Computed values

Compound  Space group  Case  Theory  Remark  Result  expt.
In2MoWN6  R3  -  optB88-vdW  -  hole effective mass (harmonic mean over directions) 0.909 mₑ  -
Sr₂NiO₃I  No. 129  -  GGA-PBEsol  -  lowest q = 0 optical phonon frequency ν_opt (minus sign if imaginary) 33.12 cm⁻¹  -
BiSb3SeTe5  -  sheet, +4% uniaxial strain in its plane, at right angles to a shortest lattice vector, other dimensions held  DFT-LDA  -  calculated band gap E_g 0.49 eV  -
SrNiGe₂  No. 63  -2.4% biaxial strain in the (010) plane  r²SCAN  -  volume per atom 19.2 Å³ per atom  -
dolomite CaMgC₂O₆  No. 148  -  GGA-PBEsol  -  calculated band gap E_g 5.08 eV  -
Hf5Si3  P63/mcm  on the lattice of Ti5Si3  GGA-PBEsol  -  electronic density of states near the Fermi level (within about 0.4 eV) 0.397 states/eV per atom  -
C₁₄H₄Br₁₀  No. 2  at 1 GPa  r2SCAN+D3(BJ)  -  volume per atom 16.3 Å³ per atom  C14H4Br10 (P-1) at ambient pressure: volume 17.65 Å³/atom (273 K, diffraction)
silver cyanide  No. 160  -1% biaxial strain in the (11-20) plane  mTASK  -  hole effective mass (harmonic mean over directions) 1.842 mₑ  -
LiCd₂GaTe₄  No. 121  -  GGA-PBEsol  -  formation energy per atom -0.48 eV/atom  -
RhAl3  P63/mmc  -  r²SCAN  -  compression modulus 149 GPa  -
Pd₂PtCo₅  No. 65  -  r²SCAN  -  net spin moment 1.38 μ_B/atom  -
Ti₂Ta₂CoAl₇  No. 44  -1% biaxial strain in the (001) plane  PET-OMat-S (machine-learned potential)  -  energy difference ΔE with respect to the unstrained lattice 2.083 meV/atom; mean biaxial stress (tension positive) -2.228 GPa  -
vanadium dioxide  No. 42  -  HSE06+D3(BJ)  -  volume per atom 10.1 Å³ per atom  VO2 (P21/c): volume 9.79 Å³/atom (diffraction)
Ta₃Mn₂Ag  No. 123  -  PET-OMat-S (machine-learned potential)  -  elastic modulus C44 71.33 GPa; Poisson's ratio (Hill) 0.334; speed of sound (longitudinal, polycrystalline) 4.515 km s⁻¹; speed of sound (shear waves, polycrystal) 2.254 km s⁻¹; Θ_D (elastic) 301.2 K  -
C₂₈H₃₀O₂S₂  No. 2  -  rVV10  -  hole effective mass (harmonic mean over directions) 2.227 mₑ  -
ScBiS  No. 129  -  WC  doubtful: the k-mesh, or the interpolation on it, may be too coarse  electronic density of states near the Fermi level (within about 0.2 eV) 0.123 states/eV per atom  -